Computed values

Task: estimate the HSE06 result for open-framework Si (Si24) in Cmcm, No. 63 (ε_biax = +0.5% in the (010) plane).
Answer: volume 21.8 Å³ per atom
As measured, unstrained Si (Fd-3m) has a volume of 20.02 Å³/atom (298 K, diffraction).